Zr3Fe2Ge3 (Cmcm) by r2SCAN => calculated density 7.40 g cm⁻³, energy relative to competing phases 50 meV/atom, cohesion energy 5.38 eV per atom, density of states at the Fermi level 0.35 per eV per atom
FeRhO3 (P63/mmc) by PBE+U => calculated density 6.25 g cm⁻³
BaN2 (I4/mmm) by r2SCAN => magnetic moment 0.00 μB per atom
Cu3SbSe3 (R-3) by r2SCAN => enthalpy of formation -0.14 eV per atom; vs expt.: Cu3SbSe3 (Pnma): formation enthalpy = -164 kJ/mol (at 298 K, by electromotive force measurements)
Sr2BiFeO6 (C2/m) by r2SCAN+U => enthalpy of formation -2.18 eV per atom
KHg4Sb3 (R-3m) by r2SCAN => magnetic moment 0.00 μB per atom
Mo3SI4 (C2/m) by r2SCAN => calculated energy gap 1.43 eV
Fr4Sn2S5 (P-1) by r2SCAN => volume per atom 41.3 Å^3/atom
Mn2RhPt2 (I4mm) by PBE => enthalpy of formation -0.33 eV per atom
NaLiWO4 (R-3) by HSE06 => magnetic moment 0.00 μB per atom
RbTlPbS2 (P21/m) by r2SCAN+rVV10 => calculated density 6.00 g cm⁻³, cohesion energy 3.30 eV per atom
Na2CoTiO4 (Pc) by r2SCAN => maximum local magnetic moment 2.40 μ_B, magnetization 0.00 T, ferromagnetic stabilization energy relative to the lowest competing magnetic order -7.1 meV per magnetic atom